[DFT-LDA] YOI in R-3m, -1.2% biaxial strain in the (0001) plane: calculated VBM–CBM gap = 1.9 eV
[r2SCAN meta-GGA] monoclinic Li4Pb2S5O in Cm: cell volume per atom = 21 Å^3/atom
[SevenNet-l3i5 (machine-learned potential)] trigonal Ac2SeTeF2 in P-3m1: bulk elastic modulus = 54 GPa
[rev-vdW-DF2] hexagonal platinum disulphide in P63mc, on the lattice of PbS2: direction-averaged hole mass mh (harmonic mean) = 1.030 m₀, c11 = 101.1 GPa, c12 = -0.08 GPa, c13 = -5.90 GPa, c33 = -1.35 GPa
[HSE12s] tetragonal MnCo3Pd2Ni2 in P-4m2: average DOS within approximately ±0.2 eV of the Fermi level = 0.353 states/eV per atom, spin polarisation of the electronic states near the Fermi level = -44.59 %, maximum local spin moment = 4.173 μB
[ωB97X] monoclinic Rb2Ag2HfTe4 in C2/m, -1% biaxial strain in the (001) plane: calculated VBM–CBM gap = 4.8 eV
[AM05] monoclinic InAl2As3 in Cm, Cm order: cell volume per atom = 25 Å^3/atom
[HSE06+D3(BJ)] orthorhombic titanium triselenide in Cmcm, at 1 GPa (remark: doubtful): calculated VBM–CBM gap = 0.3 eV
[r2SCAN+SOC] triclinic Nb2W2CN2 in P1: calculated VBM–CBM gap = 0.0 eV
[r2SCAN meta-GGA] tetragonal ZrAgSi in I4/mmm: theoretical density = 7.080 g/cc, ⟨dNN⟩ = 2.715 angstrom, cell parameter a = 3.869 angstrom, cell length c = 14.24 angstrom, ⟨dNN⟩ (Si site, 9-fold coordination) = 2.756 angstrom
[M06-2X] monoclinic SnWO5 in C2: calculated minimum direct band gap = 7.168 eV
[DFT (PBEsol)] hexagonal dihafnium silicide in P-62m: vt (polycrystal) = 2.758 km s⁻¹, elastic Debye temperature θD = 344.8 K
[r2SCAN meta-GGA] orthorhombic CuAgC4N6 in Amm2, +2% biaxial strain in the (001) plane: cell volume per atom = 14 Å^3/atom
[MGGAC] triclinic selenium monosulfide in P1: calculated minimum direct band gap = 2.851 eV
[PET-OMAD-S (machine-learned potential)] hexagonal Rb4KNaSb2 in P-6m2: bulk elastic modulus = 12 GPa
[r2SCAN meta-GGA] cubic Cs2PbF6 in Fm-3m, on the lattice of Cs2SnF6: calculated minimum direct band gap = 4.617 eV
[r2SCAN meta-GGA] Y2OsPt3Si4 in P-4m2, +2.4% biaxial strain in the (001) plane: average DOS within approximately ±0.2 eV of the Fermi level = 0.282 states/eV per atom, strain energy Es = 16.11 meV/atom, mean in-plane normal stress in the tension-positive convention = 6.232 GPa
[r2SCAN meta-GGA] tetragonal Cr8Al in I4/mmm, -1% uniaxial strain along [001]: cell parameter a = 8.585 angstrom, cell length c = 2.801 angstrom, theoretical density = 7.126 g/cc, ⟨dNN⟩ = 2.400 angstrom, minimum first-shell coordination distance d_min of Cr = 2.310 angstrom, maximum first-shell Cr–neighbour separation r_max = 2.994 angstrom
[r2SCAN+D3(BJ)] C28H22O2S4 in P21/c (remark: without LO-TO splitting): maximum zone-center phonon frequency (no LO-TO splitting) = 3240 cm-1
[HSE06 hybrid DFT] cubic Sc3BiO in Pm-3m, on the lattice of Sc3InO: average DOS within approximately ±0.2 eV of the Fermi level = 0.822 states/eV per atom
[HSE06 hybrid DFT] orthorhombic Gd3Pb7 in Cmmm: ΔHf = -0.4 eV per atom
[DFT (PBEsol)] orthorhombic ZnNi5 in Cmmm, +3% uniaxial strain along [100], other dimensions held: ⟨dNN⟩ = 2.452 angstrom, minimum first-shell coordination distance d_min of Ni = 2.433 angstrom, maximum first-shell Ni–neighbour separation r_max = 2.535 angstrom
[rev-vdW-DF2] Mo2VSe2Te4 in P3m1: ΔHf = -0.4 eV per atom
[RPA@r2SCAN] orthorhombic ordered Al0.5Ga0.5 in Cmcm (remark: doubtful: it includes the strain energy of another functional's geometry): ΔHf = 0.1 eV per atom
[SOGGA] LaZnSn2 in P21/m: average DOS within approximately ±0.2 eV of the Fermi level = 0.437 states/eV per atom
[r2SCAN meta-GGA] tetragonal SrAu2P2 in I4/mmm: ΔHf = -0.5 eV per atom
[r2SCAN meta-GGA] orthorhombic ordered ScSe0.2S0.8 in Immm: cell parameter a = 3.719 angstrom, b lattice parameter = 5.266 angstrom, cell length c = 18.59 angstrom, theoretical density = 3.940 g/cc, ⟨dNN⟩ = 2.598 angstrom
[rVV10] triclinic C14H12N2O4 in P-1, at 1.5 GPa (remark: doubtful: the cell's symmetry or starting geometry may have kept it from a lower structure): cell volume per atom = 9 Å^3/atom; vs experimental value: C14H12N2O4 (P-1) at ambient pressure: volume = 9.71 Å³/atom (173 K, diffraction)
[rev-vdW-DF2] rhombohedral PtN2O2 in R-3m: calculated VBM–CBM gap = 1.6 eV
[rev-vdW-DF2] monoclinic TiSn2VSe3S5 in Pm: ΔHf = -0.7 eV per atom
[DFT (PBEsol)] RuSi in P4/nmm: bulk elastic modulus = 225 GPa
[r2SCAN meta-GGA] monoclinic Li2GeSe3 in Cc: theoretical density = 3.776 g/cc, ⟨dNN⟩ = 2.395 angstrom, cell parameter a = 6.919 angstrom, b lattice parameter = 12.55 angstrom, cell length c = 6.774 angstrom, conventional-cell β = 104.7 deg